Formula; Symmetry; System; Method; Remark; Result; measured
PdNi2AgSn2; Cmmm, No. 65; -; LDA; -; density of states within about 0.2 eV of the Fermi level 0.520 states/eV per atom; -
Mg6SnAl; P4/mmm, No. 123; -; optB88-vdW; doubtful: the k-mesh, or the interpolation on it, may be too coarse; density of states within about 0.2 eV of the Fermi level 0.423 states/eV per atom; -
CaPtSiGe2; I4mm; +1.2% biaxial strain in the (110) plane; HSE06; -; "density of states within about 0.2 eV of the Fermi level 0.261 states/eV per atom; energy relative to the unstrained cell 2.513 meV/atom; mean in-plane stress, positive in tension 1.800 GPa"; -
NbTaAl; Imma, No. 74; at the lattice parameters of NbWAl; OFR2; -; density of states within about 0.2 eV of the Fermi level 0.698 states/eV per atom; -
Au6LiAg; Cmmm, No. 65; under uniaxial strain of +1.5% in the [010] direction; HSE06; -; "density of states within about 0.2 eV of the Fermi level 0.232 states/eV per atom; energy relative to the unstrained cell 0.432 meV/atom; uniaxial stress, positive in tension 0.315 GPa"; -
Cd2Ag3; Immm, No. 71; under uniaxial strain of -4.5% in the [001] direction; r2SCAN+D3(BJ); -; density of states within about 0.2 eV of the Fermi level 0.268 states/eV per atom; -
Mg3Pd4In2; P-3m1, No. 164; -; HSE06; -; density of states within about 0.2 eV of the Fermi level 0.293 states/eV per atom; -
Sc4As3S; Cmmm, No. 65; -; PBEsol; -; "density of states within about 0.2 eV of the Fermi level 0.234 states/eV per atom; shear modulus (Hill average) 63.58 GPa; Young's modulus (Hill average) 156.2 GPa; Poisson's ratio (Hill average) 0.229; longitudinal speed of sound in a polycrystal 6.178 km/s; transverse speed of sound in a polycrystal 3.664 km/s"; -
ordered W0.375Mo0.625; P4mm, No. 99; at the lattice parameters of Ta3Mo5; PBEsol; doubtful; density of states within about 0.2 eV of the Fermi level 0.526 states/eV per atom; -
YRhInAl4; P4/mmm; -; PBEsol; -; "density of states within about 0.2 eV of the Fermi level 0.257 states/eV per atom; shear modulus (Hill average) 60.82 GPa; Young's modulus (Hill average) 151.2 GPa; elastic constant C11 193.9 GPa; elastic constant C12 49.83 GPa; elastic constant C13 51.59 GPa"; -
L12 Ni3Fe; Pm-3m, No. 221; under uniaxial strain of -3% in the [110] direction; PBEsol; -; "density of states within about 0.2 eV of the Fermi level 0.742 states/eV per atom; mean Fermi velocity 2.965 10⁵ m/s; spin polarisation near the Fermi level -57.81 %; largest spin moment on one atom 2.845 μB; energy relative to the unstrained cell 10.05 meV/atom; uniaxial stress, positive in tension -10.81 GPa"; unstrained Ni3Fe (Pm-3m): ordered moment = 2.75 μB (for Fe, neutron diffraction)
Pd5Ag3; Cmmm, No. 65; -; r²SCAN; -; density of states within about 0.2 eV of the Fermi level 0.740 states/eV per atom; -
In2Se; P-3m1; -; r²SCAN; -; "density of states within about 0.2 eV of the Fermi level 0.288 states/eV per atom; mean Fermi velocity 8.481 10⁵ m/s"; -
AlBAsSb; R3m, No. 160; -; WC; doubtful: the cell's symmetry or starting geometry may have kept it from a lower structure; "density of states within about 0.2 eV of the Fermi level 0.186 states/eV per atom; mean Fermi velocity 3.953 10⁵ m/s"; -
ordered Al0.25In0.75P; Pm-3m, No. 221; -; r²SCAN; -; density of states within about 0.2 eV of the Fermi level 0.509 states/eV per atom; -
Ag3SbTe4; I-42m; -; AM05; -; density of states within about 0.2 eV of the Fermi level 0.344 states/eV per atom; -